At the PBEsol level, the (110) face of cubic Co2GaAl (Fm-3m) (6.0 Å thick film) shows a density of states N(E) averaged over approximately EF ± 0.2 eV of 0.930 states/eV per atom.
At the HISS+SOC level, the (110) face of monoclinic scandium orthoniobate (ScNbO4) (C2/m) (3.7 Å thick film) (remark: doubtful: it includes the strain energy of another functional's geometry) shows a surface energy σ of 0.70 J/m^2.
At the AM05 level, a neutral O vacancy (3-fold site) in Cs2ZrO3 (Cmcm) (36-atom cell) shows a computed maximum bandgap in the neighbourhood of the Fermi energy of 2.609 eV and a computed occupied-unoccupied gap of 1.239 eV.
At the HSE06 level, a neutral W vacancy defect (Va(W)) (15-fold site) in rhombohedral V9W4 (R-3m) (V-rich environment, 52 atoms per supercell) (remark: doubtful: it includes the strain energy of another functional's geometry) shows an E_f of 5.36 eV.
At the revTPSS level, 3R-YCuO2 shows a computed maximum bandgap in the neighbourhood of the Fermi energy of 2.684 eV and a computed occupied-unoccupied gap of 2.684 eV. In the lab, YCuO2 (phase not stated) shows an optical gap of 3.5 eV.
At the DD-r2SCANH level, In on the Cu site (InCu) (site 2 of 2) in tetragonal SrCaCu2F8 (I-4) (on 1 of 8 sublattice sites) (remark: doubtful) shows a computed maximum bandgap in the neighbourhood of the Fermi energy of 4.527 eV.
According to HSE06, the (110) face of tetragonal Mg4Ag5Zn (P4/mmm) (9.2 Å thick film) has a computed band gap Eg of 0.00 eV.
At the PBEsol level, Zr on the Y site (ZrY) (5-fold site) in orthorhombic Y4C5 (Pbam) (on 1 of 16 sublattice sites) shows a ΔE_sub of -0.64 eV.
According to revTPSS, Sn on the As site (SnAs) in monoclinic B4P2AsSb (Cm) (on 1 of 4 sublattice sites) (remark: doubtful: it includes the strain energy of another functional's geometry) has a ΔE_sub of 1.67 eV.
According to BEEF-vdW, triclinic Sn5CdTe3Se3 (P1) (remark: doubtful: it includes the strain energy of another functional's geometry) has an enthalpy of formation of -0.36 eV/atom.
At the r2SCAN+SOC level, FeCoPd2P2 (P-4m2) shows a density of states N(E) averaged over approximately EF ± 0.4 eV of 0.544 states/eV per atom.
According to SOGGA, the (110) face of cubic LaYAg2 (Fm-3m) (7.8 Å thick film) (remark: doubtful) has a density of states N(E) averaged over approximately EF ± 0.2 eV of 1.209 states/eV per atom.
At the PET-OMat-S (machine-learned potential) level, SrCa3Pd4Ag4 (Pmm2) shows an arithmetic mean of the Voigt and Reuss shear moduli of 27.49 GPa, a Hill-averaged Young's modulus of 73.01 GPa, a highest zone-center phonon frequency of the computed cell of 207.1 cm^-1, a mixing energy relative to CaPdAg and SrPdAg in the Imma structure of 1.856 meV per atom, a Poisson's ratio (Voigt–Reuss–Hill average) of 0.328 and a longitudinal sound speed in the polycrystalline material of 3.930 km/s.
At the r2SCAN+D3(BJ)-ATM level, rhombohedral strontium monouranate shows a cell volume per atom of 13.6 Å³ per atom.
According to r2SCAN+D3(BJ), the (10-10) surface of RuCuZn2 (R-3m) (7.7 Å film) (remark: doubtful: it includes the strain energy of another functional's geometry) has a surface energy σ of 2.03 J/m^2.
At the PET-OMAD-S (machine-learned potential) level, Cu substituting for Ga in La4Ga2Al (R-3m) (1 in 8) shows a ΔE_sub of 0.51 eV.
At the PBEsol level, the (0001) face of rhombohedral CoPd (R-3m) (8.4 Å thick film) shows a mean nearest-neighbour distance of 2.498 Å, a geometric slab thickness excluding atomic radii of 6.068 Å and a shortest nearest-neighbor distance of 2.395 Å.
According to rVV10, monoclinic W3Mo2S6Se4 (Cm) has a cell volume per atom of 19.7 Å³ per atom.
At the PBEsol level, the (001) face of tetragonal Ag2Cu3 (P4/nmm) (16.4 Å thick film) shows a density of states N(E) averaged over approximately EF ± 0.2 eV of 0.294 states/eV per atom.
According to GLLB-SC, a sheet of WSSe (Pnnm) (1 layer) has a computed smallest direct gap of 2.284 eV. In experiments on WSSe (alloy, P63/mmc), the optical gap is 1.77 eV (1 layer, micro-photoluminescence peak).
At the HSE06 level, a neutral Bi vacancy defect (VBi) in rhombohedral Li4SrBi2 (R-3m) (49-atom host supercell) shows a maximum local spin moment of 0.011 μ_B.
According to PBEsol, monoclinic Y2HfZrN4 (P2/m) has a density of states N(E) averaged over approximately EF ± 0.4 eV of 0.225 states/eV per atom.
According to r2SCAN+rVV10, cubic Ti2Rh6B (Fm-3m) has an enthalpy of formation of -0.73 eV/atom.
According to r2SCAN-L, tetragonal ScNbSi (P4/nmm) has a density of states N(E) averaged over approximately EF ± 0.4 eV of 0.762 states/eV per atom.